Simulation summary

## In-Ag compound InAg3 (space group Pmmm)
optB88-vdW results
remark: doubtful: it includes the strain energy of another functional's geometry
enthalpy of formation: 0.00 eV/atom

## BaSr2TiSn2O9 (space group P3m1)
DFT-HSE06 results
enthalpy of formation: -2.58 eV/atom

## tetragonal YC2
OFR2 results
enthalpy of formation: -0.39 eV/atom
expt.: formation enthalpy = -98.01 kJ/mol (High-temperature mass spectrometry of De Maria et al.)

## Ti3Te4 (space group R-3m)
rVV10 results
enthalpy of formation: -0.45 eV/atom

## Bi2Sb2S3 (space group R-3m)
r2SCAN+D3(BJ) results
enthalpy of formation: -0.34 eV/atom

## W-Pt-Ru compound WPtRu (space group P4/nmm)
PET-OMat-S (machine-learned potential) results
enthalpy of formation: -0.07 eV/atom

## Cd4BiTeSBr (space group I-4m2)
DFT-PBEsol results
enthalpy of formation: -0.27 eV/atom

## Ag2CdGeSe2Te2 (space group C2)
DFT (LDA) results
enthalpy of formation: -0.16 eV/atom